[GGA-PBEsol] tetragonal Ag2PdH2 (space group I4/mmm): computed band gap = 0.0 eV
[PET-OMat-S (machine-learned potential)] cubic Ba3NAs (space group Pm-3m), +0.5% uniaxial strain parallel to [111]: energy relative to the unstrained structure = 0.154 meV atom⁻¹, uniaxial normal stress (compression negative) = 0.296 GPa
[PBE+U] Ca3Re2CoO9 (space group Cmcm): magnetization M = 0.2 μB/atom
[DFT-LDA] Mg2AsF (space group R3m): heat of formation = -1.4 eV/atom
[GGA-PBE] hexagonal ordered ZnSe0.5Te0.5 (space group P-6m2), fixed Mn2SeTe cell: mean nearest-neighbour distance = 2.742 angstrom, average Zn-site bond length (7 nearest neighbors) = 2.801 angstrom
[r²SCAN] hexagonal InCuAl2O4 (space group P-6m2) (remark: without LO-TO splitting): highest-frequency Γ mode without LO–TO splitting = 822 cm^-1
[r²SCAN] rhombohedral Ga4P2AsSb (space group R3m): mean atomic volume = 23 Å³ per atom
[GGA-PBEsol] cubic PtCu2 (space group Fm-3m), fixed PtAl2 cell: mean nearest-neighbour distance = 2.553 angstrom, average Cu-site bond length (4 nearest neighbors) = 2.553 angstrom
[PBE+U] VS2 (vanadium(IV) sulfide), ultrathin sheet, biaxial in-plane strain ε = +3% (remark: doubtful: the gap is so narrow that the bands may be crossed or inverted): computed band gap = 0.1 eV
[PBE0@PBE] PbO, sheet: computed smallest valence-to-conduction band gap at the same k-point = 4.680 eV
[GGA-PBEsol] B1 zirconium(III) nitride: N(E) within ~0.2 eV of EF = 0.323 states/eV per atom, Fermi velocity averaged over the Fermi surface = 10.44 10⁵ m/s, G_Hill = 158.8 GPa, VRH Young's modulus = 398.4 GPa, C11 = 583.8 GPa, C12 = 113.3 GPa [measured: shear modulus 153 GPa (rock salt, average shear modulus), Young's modulus 510 GPa (fcc), C11 471 GPa (295 K, neutron scattering), C12 88 GPa (295 K, neutron scattering)]
[WC] monoclinic HfSi5C3Ge3 (space group Pm): computed band gap = 0.0 eV
[DFT-LDA] trigonal ordered GaSe0.25S0.75 (space group P3m1), under biaxial strain of -0.75% in the (0001) plane: hole effective mass (harmonic mean over directions) = 0.325 mₑ
[GGA-PBE] rhombohedral Sc4IrPtGa2 (space group R-3m): N(E) within ~0.2 eV of EF = 0.483 states/eV per atom
[r²SCAN] tetragonal CoGa3 (space group P42/mnm), -1.5% uniaxial strain parallel to [001] (remark: doubtful: the average over energy may be far from the value at the Fermi level itself, and can even change the other way): N(E) within ~0.4 eV of EF = 0.298 states/eV per atom
[PW91] hexagonal WReS4 (space group P-6m2), at p = 3 GPa: N(E) within ~0.2 eV of EF = 0.562 states/eV per atom, max. atomic spin moment ms = 0.000 Bohr magnetons
[CHGNet 0.3.0 (machine-learned potential)] orthorhombic barium dihydride: mean atomic volume = 19 Å³ per atom [measured: volume 18.54 Å³/atom (diffraction)]
[GGA-PBEsol] Sc3InAlN5 (space group Cm): average In-site bond length (6 nearest neighbors) = 2.292 angstrom
[GGA-PBE] hexagonal LuFeO3 (space group P63cm), -2.4% uniaxial strain parallel to [0001]: mean atomic volume = 12 Å³ per atom [measured: unstrained LuFeO3 (Pnma): volume 10.94 Å³/atom (diffraction)]
[rev-vdW-DF2] trigonal Ga2S2Se (space group P-3m1), fixed Al2S2Se cell: N(E) within ~0.2 eV of EF = 0.459 states/eV per atom
[PW91] CsCl-type ScRu: N(E) within ~0.2 eV of EF = 0.941 states/eV per atom, Fermi velocity averaged over the Fermi surface = 5.065 10⁵ m/s
[GFN1-xTB (tight binding)] rhombohedral TlGa3AlP5 (space group R3m): mean atomic volume = 24 Å³ per atom
[vdW-DF2] KAlNb2O6 (space group P4/mmm), on the lattice of KScNb2O6: computed band gap = 0.0 eV
[GGA-PBE] tetragonal PbSi2N4 (space group I-42d) (remark: doubtful): hole effective mass (harmonic mean over directions) = 2.218 mₑ
[PBE0@PBE] tetragonal CaPbTe2 (space group P4/mmm), under biaxial strain of +1.6% in the (001) plane: computed band gap = 2.1 eV
[GGA-PBEsol] trigonal ordered Cd0.25Zn0.75S (space group P3m1), -2.4% uniaxial strain parallel to [1-100]: hole effective mass (harmonic mean over directions) = 0.475 mₑ, energy relative to the unstrained structure = 2.885 meV atom⁻¹, uniaxial normal stress (compression negative) = -1.850 GPa
[GGA-PBE] AlN (aluminium nitride), +0.5% uniaxial strain parallel to [0001]: hole effective mass (harmonic mean over directions) = 0.666 mₑ
[GGA-PBEsol] phenacite-type trigermanium tetranitride, P63/m symmetry prior to optimization: lowest zone-centre optic mode frequency (negative when imaginary) = 105.5 cm^-1, average ε∞ = 5.122
[HSE06@PBE] 1T-stannic selenide, +2% (0001) biaxial strain, out-of-plane dimension fixed: computed smallest valence-to-conduction band gap at the same k-point = 1.105 eV [measured: unstrained SnSe2 (P-3m1): smallest direct gap 1.62 eV (optical measurement)]
[GGA-PBE] ZrSi5C6 (space group P3m1) (remark: doubtful: it includes the strain energy of another functional's geometry): heat of formation = -0.1 eV/atom
[r²SCAN] monoclinic LiCo3O6 (space group C2/m): magnetization M = 0.2 μB/atom
[DFT-LDA] wurtzite lithium chloride, +3% [0001]/[11-20] shear strain: energy relative to the unstrained structure = 0.528 meV atom⁻¹, shear stress component = 0.290 GPa